[HSE06] MoTa7 (11-20) (space group R-3m, no. 166), d_slab = 9.2 Å: work function = 4.89 eV
[HSE12s+SOC] HfS4Sr2 (space group Pbam, no. 55): theoretical smallest direct gap = 2.463 eV, hole mass (harmonic mean over directions) = 0.615 m_e
[HISS] GeSe2Sn (space group P21/c, no. 14): theoretical smallest direct gap = 1.749 eV, hole mass (harmonic mean over directions) = 0.357 m_e
[optB88-vdW] GaSiTe4 (space group I-4, no. 82), Br dopant on a Te site, site fraction 1/20 (remark: doubtful: it includes the strain energy of another functional's geometry): substitution energy = -1.13 eV
[optB88-vdW] BrHIY (space group P-6m2, no. 187): theoretical widest gap near the Fermi level = 2.917 eV, theoretical gap between filled and empty levels = 2.917 eV
[LDA] ZrS2, Se substituting for S in a sheet, 3.12% Se: ionization energy = 6.49 eV
[GW (G0W0@r2SCAN)] Ga2TeSe (space group P63mc), sheet, 3 layers: theoretical smallest direct gap = 1.859 eV; vs measured: GaTe0.5Se0.5 (alloy, monoclinic, C2/m): band gap = 1.8 eV (nanostructure, photoluminescence)
[HSE12] Ga6HfTi5 (space group Immm, no. 71), neutral vacancy on the Ti sublattice (site 1 of 3), 36 atoms per supercell: density of states within about 0.4 eV of the Fermi level = 0.418 states/eV per atom
[DD-RSH-CAM] AlCdInSe4 (space group I-4, no. 82): theoretical widest gap near the Fermi level = 2.849 eV, theoretical gap between filled and empty levels = 2.849 eV
[r2SCAN] plutonium diantimonide (space group Cmce, no. 64): density of states within about 0.4 eV of the Fermi level = 0.955 states/eV per atom, spin polarisation near the Fermi level = 65.19 %, largest spin moment on one atom = 5.020 μB
[r2SCAN] Ca2Pt4Si3Zn (space group P-4m2, no. 115), neutral Ca-on-Zn antisite, 40 atoms per supercell: mean outward shift of the defect site's first shell of neighbours = 0.158 Å, largest shift of a host atom = 0.163 Å
[HSE06] 2H-chromium disulfide, neutral S interstitial, 24-atom host supercell, Cr-rich regime (remark: doubtful: it includes the strain energy of another functional's geometry): formation energy = 2.59 eV
[PET-OMat-S (machine-learned potential)] Ag2Au2Ti5Zr3 (space group Imm2, no. 44): shear modulus (Hill average) = 41.62 GPa, Young's modulus (Hill average) = 110.8 GPa, highest zone-centre vibration of the computed cell = 264.7 cm⁻¹, energy of mixing from Zr4AuAg and Ti4AuAg in the P4/mmm structure = 27.43 meV/atom, Poisson's ratio (Hill average) = 0.331, longitudinal speed of sound in a polycrystal = 4.474 km/s
[BEEF-vdW] MoSe6VW, neutral Mo-on-Se antisite (next to 2 Mo and 1 W) in a sheet, 27 atoms per supercell (remark: doubtful): electron affinity = 4.77 eV
[BEEF-vdW] AsCsZn (space group P63/mmc, no. 194), neutral F interstitial, vs. pure elements, 24 atoms/cell (remark: doubtful: it includes the strain energy of another functional's geometry): formation energy = -3.63 eV
[HSE06] Al2Se4Te (space group I4/m, no. 87): elastic constant C44 = 17.08 GPa, Poisson's ratio (Hill average) = 0.100, longitudinal speed of sound in a polycrystal = 3.160 km/s, transverse speed of sound in a polycrystal = 2.107 km/s, elastic Debye temperature = 228.8 K